Computed values

GGA-PBE run on CsCl-type LuAu finished: mean atomic volume = 22.1 A^3/atom [lab value: volume = 21.35 Å³/atom (diffraction)]